DFT results

Heusler ScCu2In by r2SCAN meta-GGA (remark: without LO-TO splitting) -> highest phonon wavenumber at q = 0 (without LO–TO splitting) 236 cm⁻¹
NiPdIn4 in #123 by DFT (PBEsol) -> lowest optical-branch frequency at the BZ center (negative for an imaginary mode) 81.82 cm⁻¹
ordered Sr0.5Ca0.5AuGa in #164 by BEEF-vdW -> E_f -0.66 eV per atom
RbSc2F7 in #65 by r²SCAN+D3(BJ)-ATM (remark: doubtful) -> mh* (harmonic average over directions) 4.545 m_e
Mg2STe in R3m, +1.5% shear strain between [1-100] and [0001] by r²SCAN+SOC -> E_strained − E_unstrained 0.253 meV/atom, τ 0.195 GPa
Sc2MoGa3 in #166 by SCAN -> electronic density of states near the Fermi level (within about 0.4 eV) 0.641 states/eV per atom
orthorhombic BaSi2 in #62, -1% uniaxial strain along [010] by r2SCAN meta-GGA -> lattice parameter a 9.088 Å, unit-cell edge length b 6.683 Å, c-axis length 11.62 Å, calculated density 3.642 g/cm3, mean NN distance 2.730 Å, shortest bond length from Ba to its first coordination sphere 3.389 Å [experiment: BaSi2 (Pnma): a = 8.92, b = 6.75, c = 11.57 Å (diffraction, on the paper's own axes); unstrained BaSi2 (orthorhombic BaSi2 type, Pnma): density = 3.68 g/cm³]
ordered Mg0.25Cd0.5Zn0.25Te in #25 by DFT (PBEsol) -> bulk elastic modulus 42 GPa
BaCaS4 in P2/c by DFT (PBEsol) -> mh* (harmonic average over directions) 0.646 m_e, Hill-averaged shear modulus GH 16.51 GPa, VRH Young's modulus 43.88 GPa, maximum zone-centre phonon frequency ω_max of the modelled cell 453.0 cm⁻¹, Poisson's ratio νH in the Hill approximation 0.329, polycrystalline longitudinal elastic wave velocity vl 4.408 km/s
ZnTe in R-3m by rev-vdW-DF2 -> mean atomic volume 28.1 Å³ per atom [experiment: ZnTe (F-43m): volume = 28.22 Å³/atom (diffraction)]
RbNa2TaSe4 in #121, at 2 GPa by LC-ωPBE+SOC -> calculated band gap Eg 7.54 eV
NbIr2Cu in #139 by DFT (PBEsol) -> lowest optical-branch frequency at the BZ center (negative for an imaginary mode) 134.2 cm⁻¹, phonon-limited in-plane resistivity ρab at room temperature 15.98 μΩ-cm, 300 K lattice-scattering resistivity along c 8.820 μΩ-cm, electron-phonon mass enhancement parameter λ 0.349, electron MFP at room temperature 7.528 nm